Computed values

chromium(VI) oxide in Ama2 by SevenNet-0+D3(BJ) (machine-learned potential) -> volume 13.9 Å^3/atom [experimental value: volume = 14.71 Å³/atom (diffraction)]
SnPbGe₂ in P4̄m2, under uniaxial strain of +1.5% in the [100] direction, other dimensions fixed by DFT-PBE -> density of electronic states g(E) within roughly 0.2 eV on either side of the Fermi level 0.140 states/eV per atom, strain energy 1.367 meV per atom, uniaxial normal stress (compression negative) 1.068 GPa
SnSi₂ in I4/mmm by DFT (LDA) -> density of electronic states g(E) within roughly 0.2 eV on either side of the Fermi level 0.454 states/eV per atom, mean magnitude of the group velocity on the Fermi surface 12.46 10⁵ m/s, ΔE (vs. I41/amd phase) 112.0 meV per atom
KTiOSe in Pmm2 by HSE03 -> largest local magnetic moment (spin contribution) 0.873 Bohr magnetons
MnBiO₄ in Cmcm by DFT (LDA) -> calculated band gap Eg 0.00 eV
BiSbTe₃ in P2/m, +1% strain applied along the [010] axis by vdW-DF-cx -> uniaxial normal stress (compression negative) 0.410 GPa
VFeP in F4̄3m by PBE0 -> calculated band gap Eg 2.12 eV
Ir₄InAlB₄ in C2/m by PET-MAD-S 1.6 (machine-learned potential) (remark: doubtful: it relaxed to a cell whose proportions differ from the given one's by over 8%) -> volume 12.0 Å^3/atom
TiRuCo₂Si₈ in P2/m, P = 4 GPa by DFT (LDA) -> density of electronic states g(E) within roughly 0.4 eV on either side of the Fermi level 0.350 states/eV per atom
Zr3SiGe2O12 in P2 by DFT-PBE -> crystal density 2.946 g cm⁻³, mean nearest-neighbour distance 1.778 Å, cell length a 5.772 Å, cell parameter along the b axis 6.271 Å, lattice parameter c 9.960 Å, cell angle beta (conventional cell) 92.73 deg
MoSSe, freestanding sheet, ε_biax = -2% in plane by DFT-PBE (remark: doubtful) -> electron affinity 3.48 eV
Ga₄AlSb₅ in I4̄ by DFT-PBEsol -> mean nearest-neighbour distance 2.650 Å, cell length a 9.686 Å, lattice parameter c 6.125 Å, average of the 4 shortest interatomic distances from the Sb site 2.652 Å